Computed values

crystal & symmetry & system & method & remark & average volume per atom [Å3/atom] & experiment \\
\hline
As1 Ga4 In3 P6 & R3m & - & r2SCAN & - & 23.0 & - \\
9R-ZnS & - & - & r2SCAN+rVV10 & - & 19.4 & ZnS (16-layer polytype, P63mc): volume 19.78 Å³/atom (diffraction) \\
Ge2 Nb1 Zr2 & P4/mbm & - & SevenNet-l3i5 (machine-learned potential) & - & 18.9 & - \\
Sn7S2Se2Te3 & C2/m & +3% uniaxial strain along [100] & PET-OMAD-S (machine-learned potential) & - & 28.0 & - \\
PbRuO3 & P21/m & at 6 GPa & r2SCAN+D3(BJ) & - & 12.4 & - \\
S8 Ta1 Ti1 Zr2 & P-3m1 & - & rev-vdW-DF2 & - & 20.6 & - \\
Cr1 Mn3 Mo2 & R-3m & - & r2SCAN & - & 12.3 & - \\
β-Bi$_{2}$O$_{3}$ & - & - & PET-OMAD-S (machine-learned potential) & - & 16.7 & volume 16.91 Å³/atom (diffraction) \\
Fe1 Te5 & Cmmm & - & PBEsol & - & 27.5 & - \\
ordered V$_{2}$In$_{0.5}$Al$_{0.5}$C & P-6m2 & at 6 gigapascals & SOGGA & - & 11.9 & - \\
Mg1 Na2 S3 Se1 Zr1 & C2/m & C2/m ordered phase, 44% dissimilar pairs & PBEsol & - & 20.5 & - \\
InSnSb & F-43m & - & PET-OMAD-S (machine-learned potential) & - & 29.9 & - \\
Al1 Ga4 In2 P7 & R3m & at 3 gigapascals & PET-OMAD-S (machine-learned potential) & - & 20.8 & - \\
C$_{3}$H$_{3}$N$_{3}$S$_{3}$ & P-1 & - & rVV10 & - & 13.4 & volume 13.54 Å³/atom (173 K, diffraction) \\
Co8 Mo1 V1 & P4/m & - & r2SCAN+rVV10 & doubtful & 11.4 & - \\
Ag2 Li1 Se4 Ta1 & P-42m & - & r2SCAN & - & 30.3 & - \\
Al2 O1 Te2 & Imm2 & - & PBEsol & - & 27.5 & - \\
Sr2RhCdN & P4/mmm & +2% uniaxial strain along [001] & PBEsol & - & 22.3 & - \\
Ge2 Nb2 Si1 Ti3 Zr1 & Amm2 & (010)-plane biaxial strain: -2.4% & r2SCAN & - & 16.2 & - \\
ordered AlGaS$_{2.5}$Se$_{0.5}$ & C2 & - & PBEsol & - & 18.1 & - \\
Li1 Nb1 Os1 Sn1 & F-43m & - & optB88-vdW & - & 16.2 & - \\
orpiment (As2S3) & P21/c & -1.2% uniaxial strain along [001] & rev-vdW-DF2 & - & 22.6 & unstrained As2S3 (P21/c): volume 23.14 Å³/atom (diffraction) \\
As1 Cu1 Zn1 & P6$_{3}$mc & - & PBEsol & - & 17.5 & - \\
Ag2 Ga1 Ni3 & Cmmm & - & PET-OMat-S (machine-learned potential) & - & 13.5 & - \\
MgZn6Se5Te2 & R3m & +0.8% biaxial strain in the (0001) plane & PET-OMAD-S (machine-learned potential) & - & 24.8 & - \\
La2 Sb1 Te1 & Imma & - & MACE-MPA-0 (machine-learned potential) & - & 34.6 & - \\
RuIr & P-3m1 & - & r2SCAN & - & 13.9 & - \\
ordered Mg$_{0.5}$Zn$_{0.25}$Hg$_{0.25}$S$_{0.25}$Se$_{0.75}$ & Pm & at 1 gigapascals & PBEsol & - & 24.5 & - \\
Nb3 V2 W3 & Immm & - & PET-MAD-S 1.6 (machine-learned potential) & - & 16.3 & - \\
I1 La2 O4 Yb1 & P4/mmm & - & r2SCAN & - & 19.4 & - \\
zinc-blende Si$_{0.5}$Ge$_{0.5}$ & - & - & PBEsol & - & 21.2 & - \\
51R-SiC & R3m & - & PBEsol & - & 10.4 & volume 10.34 Å³/atom (51-layer polytype, diffraction) \\